First-principles data

BiHgSe (space group P-3m1) was studied in r2SCAN+rVV10, where its average volume per atom equals 32.3 Å^3/atom.

In the lab, CuBe (Pm-3m) shows a volume of 9.82 Å³/atom (diffraction). CuBe (space group P4/nmm, #129) was studied in PBEsol, where its average volume per atom equals 9.5 Å^3/atom.

Within r²SCAN, ScTi$_3$C$_4$ (space group Pm$\bar{3}$m, #221) is found to have an average volume per atom of 10.7 Å^3/atom.

Within rev-vdW-DF2, ZrMoTe$_2$S$_2$ (space group P$\bar{3}$m1, #164) is found to have an average volume per atom of 23.9 Å^3/atom.